Simulation summary

Within r2SCAN+rVV10, PtMo3Te8 in Pmm2 is found to have a density of states within about 0.4 eV of the Fermi level of 0.365 states/eV per atom. Within RPBE, In₂GaAs₂Sb in P3m1 is found to have a density of states within about 0.4 eV of the Fermi level of 0.074 states/eV per atom. Within r2SCAN+rVV10, a Rh substitutional on Pt (next to 6 Te) in PtSeTe in P-3m1 (substituted fraction x = 1/8) is found to have a density of states within about 0.4 eV of the Fermi level of 0.347 states/eV per atom. ZrTaC₂ in P-3m1 was studied in DFT-PBEsol, where its density of states within about 0.4 eV of the Fermi level equals 0.252 states/eV per atom. Bi2O2Te in I4/mmm was studied in DFT (LDA), where its density of states within about 0.4 eV of the Fermi level equals 0.055 states/eV per atom. Within DFT-PBE, hexagonal close-packed yttrium is found to have a density of states within about 0.4 eV of the Fermi level of 1.651 states/eV per atom. Within WC, the neutral N self-interstitial in ZrTi₄N₅ in R-3m (40 atoms per supercell) is found to have a density of states within about 0.4 eV of the Fermi level of 0.376 states/eV per atom. Within DFT (LDA), neutral antisite In on the Cu sublattice in AgCuIn₄ in I422 (24 atoms per supercell) (remark: doubtful) is found to have a density of states within about 0.4 eV of the Fermi level of 0.388 states/eV per atom. Sc₄CN₃ in Pm-3m was studied in r2SCAN+D3(BJ), where its density of states within about 0.4 eV of the Fermi level equals 0.232 states/eV per atom, its shear modulus (Hill average) equals 146.3 GPa, its Young's modulus (Hill average) equals 354.0 GPa, its highest zone-centre vibration of the computed cell equals 552.6 cm⁻¹, its energy of mixing from ScN and ScC in the Fm-3m structure equals 27.09 meV/atom and its Poisson's ratio (Hill average) equals 0.209. Within DFT-PBEsol, neutral antisite Fe on the Co sublattice in Fe₂Co in R32 (24 atoms per supercell) is found to have a density of states within about 0.4 eV of the Fermi level of 1.511 states/eV per atom. A Lu substitutional on Hf in 1T-hafnium ditelluride (Lu doping level: 25%) was studied in rev-vdW-DF2, where its density of states within about 0.4 eV of the Fermi level equals 0.245 states/eV per atom. L10 iron palladium (+1.2% biaxial strain in the (001) plane) was studied in DFT-PBE, where its density of states within about 0.4 eV of the Fermi level equals 0.829 states/eV per atom, its spin polarisation near the Fermi level equals -64.84 % and its largest spin moment on one atom equals 3.002 μB. Measurements on unstrained FePd (P4/mmm) find an ordered moment of 3.01 μB (for Fe, extrapolated from room temperature to 0 K, by neutron diffraction). Within RPBE, Zr₅C₂N₃ in R-3m is found to have a density of states within about 0.4 eV of the Fermi level of 0.261 states/eV per atom. The neutral Sn vacancy (next to 6 Ag and 3 Sc) in ScAgSn in P31m (27 atoms per supercell) was studied in r2SCAN+D3(BJ)-ATM, where its density of states within about 0.4 eV of the Fermi level equals 0.333 states/eV per atom. MnFeNi₂ in P4/mmm was studied in DFT-PBE (remark: doubtful), where its density of states within about 0.4 eV of the Fermi level equals 0.902 states/eV per atom and its spin polarisation near the Fermi level equals -33.17 %. Within MS2, V6BiSb3 in R3m is found to have a density of states within about 0.4 eV of the Fermi level of 0.761 states/eV per atom. A neutral N vacancy (next to 3 Ta and 3 W) in TaWMoN3 in P3m1 (24-atom cell) was studied in DFT-PBE, where its density of states within about 0.4 eV of the Fermi level equals 0.423 states/eV per atom. Within GFN1-xTB (tight binding), the neutral Si vacancy (site 3 of 4) in Si₇C in P-4m2 (32 atoms per supercell) is found to have a density of states within about 0.4 eV of the Fermi level of 0.273 states/eV per atom. The neutral Te self-interstitial in PtTe in R-3m (+1% biaxial strain in the (0001) plane, 28-atom supercell) was studied in DFT-PBEsol, where its density of states within about 0.4 eV of the Fermi level equals 0.449 states/eV per atom. Within DFT-PBE, Si4GeSn3 in Cm is found to have a density of states within about 0.4 eV of the Fermi level of 0.072 states/eV per atom. The neutral H interstitial in Nb₂SSe₃ in P-6m2 (36 atoms per supercell) was studied in optB88-vdW (remark: doubtful), where its density of states within about 0.4 eV of the Fermi level equals 0.644 states/eV per atom. Cd₄Mg₂S₃Se₃ in P-3m1 was studied in WC (remark: doubtful), where its density of states within about 0.4 eV of the Fermi level equals 0.089 states/eV per atom. A neutral Ge vacancy in germanium-IV (32 atoms per supercell) was studied in DFT-PBEsol, where its density of states within about 0.4 eV of the Fermi level equals 0.243 states/eV per atom. Within SCAN, Sr₃CaSi₈ in C222 (remark: doubtful) is found to have a density of states within about 0.4 eV of the Fermi level of 0.267 states/eV per atom.